Task: estimate the B3PW91 result for a neutral Cd-on-Mg antisite (site 2 of 2) in Mg2CdZn5O8 [P3m1] (48-atom cell).
Answer: theoretical max. energy gap near EF 2.142 eV and theoretical highest occupied to lowest unoccupied eigenvalue gap 2.142 eV

Q: What does B1WC give for Fe₄TiSi₃ [P4/mmm]?
A: The theoretical max. energy gap near EF is 0.891 eV and the theoretical highest occupied to lowest unoccupied eigenvalue gap is 0.891 eV.

Q: What does HSE12s give for a neutral Cr interstitial in MgCrF6 [P312] (24-atom cell)?
A: The theoretical max. energy gap near EF is 5.635 eV, the theoretical highest occupied to lowest unoccupied eigenvalue gap is 5.635 eV, the net μ_spin per cell is 12 μB and the maximum local spin moment is 2.617 μB.

Task: estimate the PBE0 result for Fr₂LiAlF₆ [P3̄m1].
Answer: theoretical max. energy gap near EF 9.198 eV and theoretical highest occupied to lowest unoccupied eigenvalue gap 9.198 eV

Q: What does r2SCAN give for a neutral O-site vacancy (site 1 of 4) in VP₂O₇ [P1] (supercell size: 40 atoms) (remark: doubtful)?
A: The theoretical max. energy gap near EF is 2.363 eV.

Q: What does r2SCAN+D4 give for a S substitutional on Se in BiSeO [I4/mmm] (1 in every 10 substituted)?
A: The theoretical max. energy gap near EF is 0.702 eV and the theoretical highest occupied to lowest unoccupied eigenvalue gap is 0.702 eV.

Q: What does r2SCAN+rVV10 give for an Al substitutional on C in Cs₂MgFeC₆N₆ [Fm3̄m] (1 in every 12 substituted)?
A: The theoretical max. energy gap near EF is 2.219 eV and the theoretical highest occupied to lowest unoccupied eigenvalue gap is 1.159 eV.

Task: estimate the HSE06 result for a Na substitutional on Sr in SrV₂O₅ [P2₁/m] (1 in every 4 substituted) (remark: doubtful).
Answer: theoretical max. energy gap near EF 2.378 eV, net μ_spin per cell 0.000 μB and maximum local spin moment 0.998 μB

Task: estimate the HSEsol result for scheelite-type LuVO₄ [I4₁/a].
Answer: theoretical max. energy gap near EF 4.323 eV and theoretical highest occupied to lowest unoccupied eigenvalue gap 4.323 eV
When LuVO4 (I41/amd) is measured, the band gap is 3.87 eV (luminescence excitation spectra).

Q: What does rVV10 give for a Br substitutional on Se (site 4 of 5) in Hf₂Zr₂S₃Se₅ [P1] (1 in every 10 substituted)?
A: The theoretical max. energy gap near EF is 0.417 eV and the theoretical highest occupied to lowest unoccupied eigenvalue gap is 0.000 eV.

Q: What does PBEsol give for a N substitutional on O (2-fold site) in CdSO₄ [Cmcm] (1 in every 24 substituted) (remark: doubtful)?
A: The theoretical max. energy gap near EF is 1.855 eV.

Task: estimate the LDA result for a Br substitutional on Se in Cs₄KCuO₂Se [P4/mmm] (1 in every 4 substituted) (remark: doubtful: the moment doesn't fit the electron count, so bands are partly filled on this k-mesh).
Answer: theoretical max. energy gap near EF 0.406 eV and theoretical highest occupied to lowest unoccupied eigenvalue gap 0.000 eV